DFT results

At the r²SCAN level, NbSiAs (space group P4/nmm) shows a volume per atom of 16.2 Å3/atom. Measurements on NbSiAs (P4/nmm) find a volume of 16.04 Å³/atom (diffraction).

At the r²SCAN level, ZrN$_2$ (space group I4/mcm) shows a theoretical band gap of 0.00 eV.

At the r²SCAN level, PtGaAl (space group R-3m) shows a volume per atom of 17.2 Å3/atom.

According to PBEsol, a neutral vacant aluminum site in Al$_7$Zr$_{18}$N$_{12}$ (space group Pmma) (Al-rich) has a ΔE$_f$ of 1.70 eV.

At the RPA on RPBE's orbitals, for r2SCAN's lowest face level, CuZn$_2$Al (space group Pmm2) shows a RPA surface energy of 0.76 J/m².

At the r2SCAN+rVV10 level, IrSbS3 (space group Pnma) shows an enthalpy of formation of -0.46 eV atom⁻¹.

According to r²SCAN, Ti$_3$Si$_2$ (space group P6$_3$22) has a shear modulus of 91 GPa and a Young's modulus of 227 GPa.

At the r2SCAN+U+rVV10 level, Ni(NO$_3$)$_2$ (space group P-1) shows a D$_{calc}$ of 2.86 g/cc and an energy relative to competing phases of 64 meV atom⁻¹.